compound & symmetry & system & method & remark & result & expt. \\
\hline
Ca2NiIn & P4/mmm, tetragonal & - & DFT-PBEsol & - & density of states within about 0.4 eV of the Fermi energy 0.652 states/eV per atom; maximum zone-centre phonon frequency ω_max of the modelled cell 211.3 cm^-1 & - \\
magnesium selenate & I-4, tetragonal & (001) biaxial strain, ε_∥ = +1.5%, ε_⊥ = 0 & DFT-PBEsol & - & computed band gap E_g 4.15 eV & - \\
Ga3P2As & P3m1, trigonal & -0.75% isotropic strain within the (0001) plane & PET-OMAD-S (machine-learned potential) & - & E_strain 1.241 meV per atom; mean in-plane stress (negative in compression) -1.282 GPa & - \\
GeSn2C3 & P3m1 & - & DFT-r2SCAN & - & lowest zone-center optical phonon frequency (negative if imaginary) 62.34 cm^-1; mean high-frequency relative permittivity 8.839; isotropically averaged refractive index n(λ → ∞) 2.973 & - \\
CaAg3Si2 & Cmmm & - & PET-OMAD-S (machine-learned potential) & without LO-TO splitting & top zone-centre optical mode 318 cm^-1 & - \\
Heusler MnCo2Sn & - & +1.5% isotropic strain within the (001) plane & DFT-PBEsol & - & net spin moment 1.26 μ_B/atom & unstrained MnCo2Sn (Fm-3m): saturation moment per atom 1.27 μB (saturation magnetisation) \\
cesium hexafluorohafnate & P-3m1, trigonal & at the lattice parameters of Fr2HfF6 & HSE06+BSE & - & E_b (lowest direct exciton) 2.949 eV; lowest bright exciton energy 6.815 eV; BSE refractive index at 589 nm 1.576 & - \\
YScN2 & Cmmm, orthorhombic & - & PET-OMAD-S (machine-learned potential) & - & bulk modulus 172 GPa & - \\
ZnAg3Zr4Bi4 & I4mm & - & BEEF-vdW & - & density of states within about 0.4 eV of the Fermi energy 0.847 states/eV per atom & - \\
ordered CoNiAs0.25P0.75 & I4mm, tetragonal & at 2.5 GPa & DFT-HSE06 & - & average volume per atom 11.0 Å³/atom & - \\
Ti2Ru3Al & P4/mmm, tetragonal & +2.4% isotropic strain within the (001) plane & DFT-PBEsol & - & lowest zone-center optical phonon frequency (negative if imaginary) 107.1 cm^-1 & - \\
Ag2CdGeS4 & I-42m & +1% uniaxial strain along [100] & PET-OMat-S (machine-learned potential) & - & lowest zone-center optical phonon frequency (negative if imaginary) 37.29 cm^-1 & - \\
Mg2HgZn3Se6 & P3m1, trigonal & at the lattice parameters of Mg2HgZn3S6 & GW (G₀W₀@r2SCAN) & - & computed band gap E_g 1.95 eV & - \\
ordered Ge0.6Si0.4 & R-3m, rhombohedral & - & TM & - & computed min. direct gap 0.894 eV & - \\
ordered Ta2W0.5Mo0.5Ru & Amm2, orthorhombic & - & vdW-DF3-opt1 & - & density of states within about 0.2 eV of the Fermi energy 0.349 states/eV per atom & - \\
cadmium diarsenide & I4122, tetragonal & - & DFT-r2SCAN & - & E_form -0.15 eV atom⁻¹ & formation enthalpy -4.2 kcal/mol, or -0.0607 eV/atom (298 K) \\